Q: What does r2SCAN give for Ga7AlN2P6 in #160?
A: The average volume per atom is 17.8 Å³/atom.

Q: What does HSE06@PBE give for Mg6WSO12 in #148?
A: The computed Eg (direct) is 5.066 eV.

Task: estimate the PBE+D3 result for Mg6S4TeSe in R3.
Answer: average volume per atom 25.1 Å³/atom

Q: What does r2SCAN give for strontium hafnium titanium oxide (Sr2HfTiO6) in #124 (remark: doubtful: it includes the strain energy of another functional's geometry)?
A: The ΔE vs. I4/m order is 8.318 meV/atom.

Q: What does PET-MAD-S 1.6+D3(BJ) (machine-learned potential) give for Al3As2P in P3m1?
A: The E_form is -0.63 eV atom⁻¹.

Task: estimate the PBEsol result for niobium arsenide (NbAs) in #109 (fixed NbP cell).
Answer: G_Hill 106.8 GPa, isotropic Young's modulus in the Voigt–Reuss–Hill (VRH) scheme 282.7 GPa, C11 411.0 GPa, C12 243.7 GPa, C13 200.3 GPa and C33 327.3 GPa

Task: estimate the rSCAN result for a 2D form of HfSnSe2Te2 (remark: doubtful).
Answer: work function Φ 5.35 eV

Q: What does r2SCAN give for GaAl2Sb2As in Imm2 (+1.5% biaxial strain in the (001) plane)?
A: The longest center-to-vertex distance in the Ga coordination polyhedron is 2.665 Å and the strain along the (001) plane normal is -1.409 %.

Task: estimate the GW (G0W0 from PBE) result for Ge2As2Te5 in P-3m1.
Answer: computed energy gap 0.40 eV

Task: estimate the PBEsol result for HZO (HfZrO4) in #115 (biaxially strained by +0.5% in the (001) plane).
Answer: εs 67.4
Experimentally, Hf0.5Zr0.5O2 (alloy, Pca21) has a static permittivity of 36 (10 nm film, 1 kHz, zero bias, oxygen-rich (10 s ozone dose), ferroelectric, small-signal capacitance).

Task: estimate the PBE result for Pd6Ge2Si in P-62m (+3.6% biaxial strain in the (0001) plane, other dimensions held).
Answer: computed energy gap 0.00 eV

Q: What does PET-OMat-S (machine-learned potential) give for lithium niobium fluoride (LiNbF3) in #194?
A: The B0 is 44 GPa.

Q: What does PBE give for Ba2ZnBiSb in Ima2?
A: The average volume per atom is 37.8 Å³/atom.

Q: What does r2SCAN give for beta-cuprous mercuric iodide (biaxially strained by +1.2% in the (100) plane)?
A: The average volume per atom is 33.7 Å³/atom.
Experimentally, unstrained Cu2HgI4 (I-42m) has a volume of 32.45 Å³/atom (diffraction).

Q: What does PBEsol give for W3MoO12 in Pmm2 (+1.5% uniaxial strain along [001])?
A: The lattice parameter a is 5.307 Å, the b-axis lattice constant is 10.62 Å, the lattice constant c is 3.996 Å, the density ρ is 6.191 g/cm³, the mean nearest-neighbor separation is 1.823 Å and the distance from molybdenum to the closest atom in its first coordination shell is 1.715 Å.

Task: estimate the PBEsol+D3(BJ) result for In3Ga4AlS8 in P3m1 (on the lattice of In3Ga4AlSe8).
Answer: computed energy gap 0.50 eV

Task: estimate the GFN1-xTB (tight binding) result for rock-salt TiC in Fm-3m (+2% uniaxial strain along [001], other dimensions held).
Answer: wavenumber of the lowest-lying optical phonon at the Brillouin zone centre (negative if imaginary) 322.2 1/cm

Q: What does PBE give for rhombohedral barium titanium oxide (biaxially strained by +1.6% in the (10-10) plane)?
A: The wavenumber of the lowest-lying optical phonon at the Brillouin zone centre (negative if imaginary) is 147.6 1/cm.

Q: What does PBEsol give for HfSi2N4 in #11?
A: The average volume per atom is 12.2 Å³/atom.

Task: estimate the PBEsol result for cesium manganese telluride (Cs2MnTe2) in #72 (uniaxially strained by -3% along [010]).
Answer: average volume per atom 41.3 Å³/atom
Measurements on unstrained Cs2MnTe2 (Ibam) find a volume of 43.20 Å³/atom (diffraction).

Task: estimate the r2SCAN result for perovskite-type YRh3B in Pm-3m (+3% biaxial strain in the (110) plane).
Answer: density of states within about 0.2 eV of the Fermi energy 0.698 states/eV per atom, total energy per atom referenced to zero strain 25.52 meV/atom and mean in-plane stress σ∥ (positive = tensile) 9.031 GPa

Task: estimate the PET-OMat-S (machine-learned potential) result for AlBNP in #156 (+2% biaxial (0001) strain at constant perpendicular cell length).
Answer: wavenumber of the lowest-lying optical phonon at the Brillouin zone centre (negative if imaginary) 172.1 1/cm

Q: What does PBE give for SnGeBi4Te8 in #12 (biaxially strained by -1.5% in the (001) plane)?
A: The average volume per atom is 32.3 Å³/atom.

Q: What does PBEsol give for Fe2CoNi intermetallic in #25?
A: The magnetic moment is 1.90 μB per atom.

Task: estimate the PBEsol result for sodium perrhenate (NaReO4) in #88.
Answer: mh* (harmonic average over directions) 3.108 m_e

Task: estimate the LDA result for CaF2-type nickel disilicide (biaxially strained by -2.4% in the (110) plane).
Answer: average volume per atom 12.5 Å³/atom
When unstrained NiSi2 (Fm-3m) is measured, the volume is 13.17 Å³/atom (diffraction).

Q: What does PBE give for InAlGa2N3P in #6?
A: The average volume per atom is 14.6 Å³/atom.

Task: estimate the PBE result for Pt4GeSi3 in Pm.
Answer: E_form -0.61 eV atom⁻¹

Task: estimate the PET-MAD-S 1.6 (machine-learned potential) result for titanium orthosilicate (TiSiO4) in #65 (+1.5% biaxial (010) strain at constant perpendicular cell length) (remark: without LO-TO splitting).
Answer: highest Γ-point phonon frequency 841 1/cm

Task: estimate the PBE result for Ti4CN3 in #123 (uniaxially strained by +2% along [001]).
Answer: density of states within about 0.2 eV of the Fermi energy 0.403 states/eV per atom, total energy per atom referenced to zero strain 5.676 meV/atom and uniaxial stress σ (positive in tension) 9.142 GPa

Q: What does PBE give for scandium aluminum nitride (ScAlN2) in #33?
A: The E_form is -1.52 eV atom⁻¹.

Q: What does PBE+U give for Ba2FeTaO6 in P4/mmm?
A: The magnetic moment is 0.50 μB per atom.